First-principles data

## PbTi2NbO6 in P4/mmm
MACE-MPA-0 (machine-learned potential) results
average volume per atom: 12.2 Å^3/atom

## Ba2ScTaO6 in P4/mmm
DFT (PBEsol) results
average volume per atom: 13.8 Å^3/atom

## Mg2C in Fm-3m, -1.2% uniaxial strain along [001]
PET-MAD-S 1.6+D3(BJ) (machine-learned potential) results
average volume per atom: 13.0 Å^3/atom

## Au2CuInSn4 in P2/m
r2SCAN meta-GGA results
average volume per atom: 23.4 Å^3/atom

## layered perovskite Sr2Nb2O7 in Cmc21
SevenNet-l3i5 (machine-learned potential) results
average volume per atom: 14.5 Å^3/atom
experimental value: volume 13.58 Å³/atom (diffraction)

## MnCo7 in Cmm2, +2% uniaxial strain along [100]
MEAM (force field) results
average volume per atom: 11.2 Å^3/atom

## ZrSnO4 in Cmmm
AM05 results
average volume per atom: 12.6 Å^3/atom

## rhombohedral Sb in R-3m, +2.25% biaxial strain in the (0001) plane
WC results
average volume per atom: 31.0 Å^3/atom
experimental value: unstrained Sb (R-3m): volume 29.96 Å³/atom (4 K, diffraction)

## BaZn2PAs in P4mm
DFT (PBEsol) results
average volume per atom: 25.2 Å^3/atom

## AlAg in P4/nmm
PET-OMat-S (machine-learned potential) results
average volume per atom: 17.0 Å^3/atom
experimental value: AlAg (R-3m): volume 17.18 Å³/atom (diffraction)

## V2InC in P63/mmc, -1.5% uniaxial strain along [1-100]
DFT (PBE) results
average volume per atom: 13.4 Å^3/atom

## rutile NiF2
r2SCAN meta-GGA results
average volume per atom: 11.0 Å^3/atom
experimental value: volume 11.12 Å³/atom (diffraction)

## ordered PtTiGe0.5Si1.5 in Pm
DFT (PBEsol) results
average volume per atom: 15.2 Å^3/atom

## Pb2AsTaO6 in Amm2, -1% uniaxial strain along [001]
PET-OMAD-S (machine-learned potential) results
average volume per atom: 14.4 Å^3/atom

## AlB4N3As2 in Cm
rev-vdW-DF2 results
average volume per atom: 13.2 Å^3/atom

## TaNbMo2 in Pmmm
PET-OMat-S (machine-learned potential) results
average volume per atom: 16.9 Å^3/atom